Compound & Symmetry & System & Theory & Result & measured \\
\hline
zirconium diarsenide (ZrAs$_{2}$) & Pnma & - & DFT (PBEsol) & cell length a 6.760 Å; unit cell dimension b 3.663 Å; cell length c 9.009 Å; ρ$_{calc}$ 7.177 g/cm3; mean nearest-neighbour distance 2.708 Å; min. internuclear distance 2.576 Å & a = 6.801, b = 3.689, c = 9.027 Å (diffraction, on the paper's own axes) \\
CuPt-ordered InAlP$_{2}$(11$\bar{2}$0) & - & 6.0 Å thick film & HSE06@PBE & CBM depth below vacuum 4.7 eV & - \\